Calculated properties

With HSE06, we obtain for the (100) face of LaAu<sub>2</sub>GaSi (space group P4/nmm, #129) (4.3 Å film) (remark: doubtful: it includes the strain energy of another functional's geometry) a surface energy σ of 1.2 J/m^2.
Calculations on a Bi<sub>V</sub> center in SrVO<sub>3</sub> (space group P2<sub>1</sub>/m, #11) (1 in 6) with r²SCAN yield an a of 6.061 Å, a b-axis length of 3.983 Å, a c of 6.882 Å, an average of the 5 shortest interatomic distances from the doping site of 2.256 Å and a volume change per atom of 3.054 %.
With r2SCAN+SOC, we obtain for a neutral V<sub>Ir</sub> center (site 1 of 3) in La<sub>2</sub>Ir<sub>5</sub>B<sub>4</sub> (space group Fmmm, #69) (33-atom cell) a DOS within ~0.4 eV of E<sub>F</sub> of 0.257 states/eV per atom.
As measured, Mg2PN3 (Cmc21) has a band gap of 5.0 eV (powder, diffuse reflectance). With HSE06, we obtain for wurtzite-derived Mg<sub>2</sub>PN<sub>3</sub> a theoretical largest spacing between adjacent energy levels near the Fermi level of 5.080 eV and a theoretical energy gap between occupied and unoccupied states of 5.080 eV.
With PBEsol, we obtain for Rb2O4ICl (space group C2/m) an average electron effective mass of 0.99 m₀.
Calculations on the (11-20) face of RbGdO<sub>2</sub> (space group R-3m, #166) (7.0 Å film) with HISS yield an ionisation energy of 4.5 eV.
Calculations on a neutral V<sub>Li</sub> center (11-fold site) in hexagonal trilithium antimonide (space group P6<sub>3</sub>/mmc, #194) (under +2.4% of biaxial strain in the (0001) plane, 24-atom cell) with PBEsol (remark: doubtful) yield a total spin moment per cell of 0.099 μB and a maximum atom-resolved spin moment of 0.007 μB.
Calculations on a Se<sub>Te</sub> center in MoCu<sub>3</sub>Te<sub>4</sub> (space group P-43m, #215) (1 in 16) with PBEsol yield a DOS within ~0.4 eV of E<sub>F</sub> of 0.660 states/eV per atom.